rhombohedral Pb₇S₂Se₃Te₂ (R3m) | PET-OMAD-S (machine-learned potential) | ΔEf: -0.27 eV atom⁻¹
orthorhombic MoRuNb₂ (Pmmm) | PET-OMAD-S (machine-learned potential) | bulk modulus B0: 219 GPa
tetragonal ordered Sc₀.₈Ga₀.₂N (I4/m) | DFT (r2SCAN) | mean atomic volume: 11.0 Å3/atom
tetragonal lithium gallium sulfide (I4̄2d) | rSCAN | electron band mass: 0.37 m_e
stannite-type ZnCu₂SiTe₄, +2.4% biaxial strain parallel to (100) | PET-OMat-S+D3(BJ) (machine-learned potential) | mean atomic volume: 26.5 Å3/atom
orthorhombic ordered In₀.₂₅Ga₀.₇₅As (Amm2) | GFN1-xTB (tight binding) | maximum phonon frequency at Γ (simulation cell): 249.2 1/cm | enthalpy of mixing ΔH_mix from the P42/mnm end members InAs and GaAs: -126.4 meV/atom
tetragonal CuPtNb₂ (I4/mmm) | hybrid DFT (HSE06) | softest optical mode frequency at q = 0 (negative if unstable): 116.3 1/cm
CaB2SiO6 (R-3), +2% biaxial strain in the (11-20) plane | AK13 | computed E_gap: 7.10 eV
orthorhombic AlB₂PAs₂ (Imm2), +3.6% axial strain along [010] at fixed cross-section | PET-OMat-S (machine-learned potential) | softest optical mode frequency at q = 0 (negative if unstable): 161.2 1/cm
KLaCs2I6 (R3) | DFT (r2SCAN) | mean atomic volume: 53.1 Å3/atom
cubic ordered PtSi₁.₂₅Ge₀.₇₅ (P4̄3m) | DFT (PBEsol) | ΔEf: -0.43 eV atom⁻¹
CO2 (C2) | DFT (r2SCAN) (remark: without LO-TO splitting) | ω_max(Γ): 1316 1/cm [observed: CO2 (alpha-CO2 (cubic), Pa-3): highest zone-centre phonon = 2344 cm⁻¹ (film, 65 K, infrared transmission spectroscopy)]
WAl5 (R32) | hybrid DFT (HSE06) | mean atomic volume: 15.2 Å3/atom
Si7C (I-42m) | DFT (PBEsol) | elastic modulus C33: 186.3 GPa | elastic modulus C44: 90.38 GPa | Poisson's ratio (Voigt–Reuss–Hill average): 0.232 | Vickers hardness (empirical model): 11.23 GPa | longitudinal wave velocity of the polycrystalline aggregate: 9.163 km s⁻¹ | speed of sound (shear waves, polycrystal): 5.414 km s⁻¹
CsAcTeSe (R3m) | DFT (PBEsol) | mean atomic volume: 40.8 Å3/atom
tetragonal Bi₂Mg₂Sr (I4/mmm), +2% biaxial strain parallel to (001) | DFT (r2SCAN) | mean atomic volume: 32.1 Å3/atom
trigonal V₂TaSiC₄ (P3m1), (101̄0) in-plane biaxial strain of +2%, no out-of-plane cell relaxation | DFT (PBEsol) | softest optical mode frequency at q = 0 (negative if unstable): 74.92 1/cm
orthorhombic CuIrRuTa (Pmmm) | DFT (r2SCAN) | ΔEf: -0.32 eV atom⁻¹
trigonal Sc₂S (P3̄m1), uniaxial strain ε = +1.2% along [11̄00] | hybrid DFT (HSE06) (remark: without LO-TO splitting) | ω_max(Γ): 336 1/cm
tungstenite (tungsten disulphide) (P6₃/mmc), under +3.38% shear between [112̄0] and [0001] | rVV10 | strain energy: 0.923 meV/atom | shear component of the stress tensor: 0.451 GPa
monoclinic Al₃GaN₃P (Cm), (010) in-plane biaxial strain of +3%, no out-of-plane cell relaxation | DFT (r2SCAN) | softest optical mode frequency at q = 0 (negative if unstable): 141.1 1/cm
tetragonal caesium niobate (P4mm) | MACE-MPA-0 (machine-learned potential) | Voigt–Reuss–Hill shear modulus: 19.66 GPa | Hill-averaged Young's modulus: 52.91 GPa | elastic modulus C11: 96.82 GPa | elastic modulus C12: 86.39 GPa | elastic modulus C13: 35.91 GPa | elastic modulus C33: 57.07 GPa
In2AlP3 (Cmc21) | DFT (PBEsol) | computed E_gap: 1.41 eV
orthorhombic MoHf₃ (Immm) | PET-MAD-S 1.6 (machine-learned potential) | softest optical mode frequency at q = 0 (negative if unstable): 86.91 1/cm